Computed values

We ran LAK on Ga₄C (R3̄m) and found that its theoretical Eg is 0.00 eV. When ZrVCSn (Pmm2) is calculated with PBE, the formation energy per atom is 0.58 eV per atom. We ran PBE on Zn3STe2 (Cm) and found that its smallest first-neighbour distance of tellurium is 2.588 Å and its maximum first-shell bond length around tellurium is 2.711 Å. We ran PBE on MnPtNi₂ (Pmm2) and found that its length of lattice vector a is 3.681 Å, its unit cell dimension b is 3.739 Å, its cell parameter along the c axis is 7.385 Å, its ρ_calc is 12.01 g/cm^3, its average nearest-neighbor distance ⟨dNN⟩ is 2.556 Å and its smallest first-neighbour distance of platinum is 2.596 Å. When Rb2Cu2Cl3Br3 (Cm) (on the lattice of Cs2Cu2Cl3Br3) is calculated with PBE, the net magnetization is 0.19 μ_B/atom. When WC-type MoN (P-6m2) (+1.5% biaxial strain in the (0001) plane) is calculated with r²SCAN, the DOS near EF (about ±0.2 eV) is 0.535 states/eV per atom and the average Fermi velocity is 6.292 10⁵ m/s. We ran revPBE on HgSnN2 (R3m) (+1.2% uniaxial strain along [11-20]) and found that its DOS near EF (about ±0.2 eV) is 0.244 states/eV per atom, its average Fermi velocity is 1.921 10⁵ m/s, its strain energy is 0.398 meV atom⁻¹ and its applied uniaxial stress (σ > 0 for tension) is 0.686 GPa. We ran PBEsol on L12 CoPd₃ (P = 4 GPa) and found that its DOS near EF (about ±0.2 eV) is 1.523 states/eV per atom, its average Fermi velocity is 2.606 10⁵ m/s, its spin polarization ratio near the Fermi energy is -62.83 %, its largest local spin magnetic moment μ_spin is 1.979 μ_B and its enthalpy with the P4/mmm phase taken as zero is -70.36 meV atom⁻¹. In experiments on CoPd3 (phase not stated) at ambient pressure, the ordered moment is 2 μB (for Co, neutron diffraction). When AlPO₄ (I4̄) is calculated with PBEsol, the mean atomic volume is 15.7 Å^3/atom. In the lab, it shows a volume of 12.94 Å³/atom (diffraction). When K2NiF4-type Sr₂TiO₄ (under uniaxial strain of -1% in the [100] direction) is calculated with LDA, the mean atomic volume is 12.9 Å^3/atom. In experiments on unstrained Sr2TiO4 (I4/mmm), the volume is 13.58 Å³/atom (diffraction). We ran PBEsol+D3(BJ) on 3C-SiC (F4̄3m) (-3% (110) biaxial strain) and found that its strain energy is 34.89 meV atom⁻¹ and its mean in-plane normal stress in the tension-positive convention is -18.77 GPa. When ZnSiO₃ (Cm) (under uniaxial strain of +1% in the [001] direction) is calculated with PBEsol, the theoretical Eg is 1.07 eV.